Computed values

GGA-PBEsol gives triclinic Yb2ZnS2Te2O14 (#2) a cell length a of 5.429 Å, a unit-cell parameter b of 7.966 Å and a c lattice constant of 8.097 Å.
r²SCAN+rVV10 predicts that the (100) surface of CaMnOS (Cmc21) (7.5 Å film) (remark: not the ground state; doubtful: the cells may differ in a second way, such as a distortion that only some of them made, so their differences needn't come from the stated change) has an ionisation energy of 3.89 eV.
r²SCAN-L gives tetragonal SrAuCuGe2 (#119) a mean density of states in a window of roughly ±0.4 eV centred on EF of 0.332 states/eV per atom.
GGA-PBEsol predicts that a Cr dopant on a W site (Cr_W) in monoclinic TaWV2C4 (#10) (1 of 4 replaced) (remark: doubtful) has a total spin moment per cell of 0.963 μB.
GGA-PBEsol gives the (101) surface of Zr5Mo (P4/mmm) (6.4 Å film) a surface energy of 1.94 J/m2.
HSE gives the (010) surface of Ti2VSi3 (Amm2) (7.5 Å film) a theoretical bandgap energy of 0.00 eV.
GAM gives monoclinic CaIn2Te3S (#5) (remark: doubtful) an electron effective mass m* of 0.32 m0.
LDA gives a neutral B interstitial in TiRuO3 (R-3) (40-atom cell, from the pure elements) (remark: doubtful: it includes the strain energy of another functional's geometry) a formation energy E_f of 0.94 eV.
r²SCAN predicts that a neutral Al vacancy (V_Al) (next to 6 Al and 6 Cu) in rhombohedral Ag2Cu3Al2 (#160) (simulation box of 28 atoms) (remark: doubtful: the cell, or its vacuum, may be too small for this result) has an average outward displacement of the defect's nearest neighbors of -0.001 Å.
GGA-PBEsol gives a (100)-oriented monoclinic HfVO4 surface (#12) (d_slab = 6.0 Å) a total magnetic moment per atom of 0.17 μB per atom.
GGA-PBEsol predicts that Zr12PdIn3 (P4/mmm) has a ΔHf of -0.28 eV per atom.
PET-OMat-S+D3(BJ) (machine-learned potential) predicts that a Cu dopant on a Ga site (Cu_Ga) in rhombohedral GaS (gallium(II) sulfide) (#166) (1 of 14 replaced) has a ΔE_sub of 1.84 eV.
r²SCAN predicts that a neutral Pd vacancy (V_Pd) (14-fold site) in tetragonal La2Pd5Ge2 (#123) (simulation box of 36 atoms) has an average outward displacement of the defect's nearest neighbors of 0.002 Å and a largest atomic shift in the host crystal of 0.051 Å.
HSE gives a (010)-oriented monoclinic La2ZnSi surface (#11) (d_slab = 8.2 Å) a mean density of states in a window of roughly ±0.2 eV centred on EF of 0.763 states/eV per atom.
GGA-PBEsol predicts that Zr3PtPd2Zn3 (P31m) has a mean density of states in a window of roughly ±0.4 eV centred on EF of 0.691 states/eV per atom.
GGA-PBEsol gives L12 VPd3 (remark: not the ground state) a compression modulus of 212 GPa. In experiments on VPd3 (I4/mmm), the bulk modulus is 180.3 GPa (ultrasonic sound velocities at 10 MHz).
r²SCAN predicts that ZnCdGaNO2 (P21) has an electron effective mass m* of 0.14 m0.
r²SCAN gives a neutral Y-on-Al antisite (Y_Al) in monoclinic YSc2AlN4 (#12) (32 atoms per supercell, pure elements as reference) a formation energy E_f of -1.39 eV.
BEEF-vdW gives a neutral N vacancy (V_N) (next to 2 Hf and 4 Ti) in monoclinic HfTi4MoN6 (#12) (simulation box of 36 atoms) a mean density of states in a window of roughly ±0.4 eV centred on EF of 0.437 states/eV per atom.
PET-MAD-S 1.6 (machine-learned potential) predicts that a Nb dopant on a Mo site (Nb_Mo) (next to 4 Mo, 2 Ta and 2 W) in orthorhombic Ta2W3Mo3 (#25) (1 of 12 replaced) has a ΔE_sub of -0.04 eV.
GGA-PBEsol predicts that a (11-20)-oriented hexagonal Hf4ZnInC2 surface (#187) (d_slab = 4.9 Å) has a mean density of states in a window of roughly ±0.2 eV centred on EF of 0.837 states/eV per atom.
r²SCAN gives FeCo3B2 (Fmm2) a V/N of 8.7 Å³ per atom.
r²SCAN gives triclinic Li2AgMnCl6 (#1) a ΔHf of -1.49 eV per atom.
optPBE-vdW predicts that Li substituting for Al in chalcopyrite AgAlSe2 (I-42d) (1 in 8) has a ΔE_sub of 1.55 eV.
PET-OMat-S (machine-learned potential) gives Mg3ZnSe4 (I-42m) a C44 of 25.23 GPa, a frequency of the highest optical mode at Γ in the computed cell of 296.3 cm-1, a ν (Hill average) of 0.327, a longitudinal sound velocity vl (polycrystalline) of 4.455 km s⁻¹, a transverse wave speed cT in a polycrystalline solid of 2.261 km s⁻¹ and a θD^el of 254.2 K.
HSE gives a Sb dopant on a Se site (Sb_Se) in monoclinic Ge4SeTe3 (#6) (1 of 4 replaced) a theoretical largest spacing between adjacent energy levels near the Fermi level of 0.445 eV and a theoretical E_LUMO − E_HOMO of 0.000 eV.
r²SCAN+SOC gives the (11-20) surface of IrB (P-6m2) (4.5 Å film) a mean density of states in a window of roughly ±0.2 eV centred on EF of 0.551 states/eV per atom.
BEEF-vdW gives the (010) surface of Rb2CaSn2Se4 (C2/m) (4.2 Å film) an electron affinity of 3.52 eV.
PET-OMat-S (machine-learned potential) gives tetragonal ScRu2P2 (#139) (remark: without LO-TO splitting) a highest-frequency Γ mode without LO–TO splitting of 506 cm-1.
HSE predicts that a Ta dopant on a W site (Ta_W) (12-fold site) in rhombohedral TiW (#146) (1 of 16 replaced) has a ΔE_sub of -0.01 eV.
HSE06+D3(BJ) predicts that a neutral Se interstitial (Se_i) in monoclinic Hf3Se4Te2 (#12) (27 atoms per supercell, pure elements as reference) (remark: doubtful: it includes the strain energy of another functional's geometry) has a formation energy E_f of 1.10 eV.
r²SCAN gives a neutral Ag vacancy (V_Ag) (8-fold site) in orthorhombic Sr7Pd2Ag2 (#44) (simulation box of 33 atoms) an average outward displacement of the defect's nearest neighbors of 0.043 Å and a largest atomic shift in the host crystal of 0.076 Å.